## Tl2HfBr2I4 [C2/m]
PBEsol0 results
theoretical smallest valence-to-conduction band gap at the same k-point: 3.626 eV

## VF3 [Pm-3m]
OFR2 results
mean atomic volume: 14.1 Å3/atom
observed: VF3 (R-3c): volume 12.95 Å³/atom (diffraction)

## Pd5Hf [Cmmm], on the lattice of Pd5Zn
DFT (LDA) results
density of states within about 0.2 eV of the Fermi energy: 0.470 states/eV per atom

## BeO [F-43m], +1.5% biaxial strain in the (001) plane
DFT (r2SCAN) results
lowest optical phonon frequency at Γ (imaginary shown as negative): 681.2 cm-1
average lattice thermal conductivity at 300 K: 376.4 W/(m·K)
in-plane (⊥ c) lattice thermal conductivity at 300 K: 377.9 W/(m·K)
c-axis κ_lat at 300 K: 373.2 W/(m·K)
average κ_L at 300 K (isotopically pure): 386.4 W/(m·K)
observed: unstrained BeO (P63mc): thermal conductivity 2.2 W/(cm K) (ceramic, 99.5% BeO), thermal conductivity 260 W/(m K) (ceramic, 293 K); unstrained BeO (bromellite, P63mc): thermal conductivity 370 W/(m K) (in the basal plane)